Computed values

compound & space group & case & theory & remark & volume [Å³ per atom] & lab value \\
\hline
SrIrRhO$_{6}$ & P-31m, No. 162 & - & r²SCAN & - & 14 & - \\
Cs2FeBrF6 & I4/mmm & -2.4% uniaxial strain along [110] & HSE & - & 20 & - \\
SrLu$_{2}$HfO$_{6}$ & R-3, No. 148 & -2% biaxial strain in the (0001) plane & HSE & - & 15 & - \\
CsHgTlCl$_{6}$ & P312, No. 149 & - & r²SCAN & - & 35 & - \\
Mg4SSe2Te & I-42m & - & GGA-PBEsol & - & 27 & - \\
NbWC$_{2}$ & Pmm2, No. 25 & +1% uniaxial strain along [100] & r²SCAN & - & 11 & - \\
Mn$_{7}$Pd$_{9}$ & I4/mmm, No. 139 & +1.2% biaxial strain in the (110) plane & GGA-PBEsol & not the ground state & 15 & - \\
Nb$_{15}$Co & Cmmm, No. 65 & +1.6% uniaxial strain along [010] & GGA-PBEsol & - & 17 & - \\
Cd$_{2}$Hg$_{2}$SeTe$_{3}$ & Amm2, No. 38 & - & GGA-PBEsol & - & 33 & - \\
L12 Ni3Sn & Pm-3m & +0.5% biaxial strain in the (001) plane & r²SCAN & - & 13 & unstrained Ni3Sn (Pm-3m): volume 13.03 Å³/atom (diffraction) \\
Co$_{7}$Al & Fm-3m, No. 225 & - & optB86b-vdW & - & 11 & - \\
LiAuH$_{2}$S$_{2}$ & Pm, No. 6 & at 9 GPa & GGA-PBEsol & - & 12 & - \\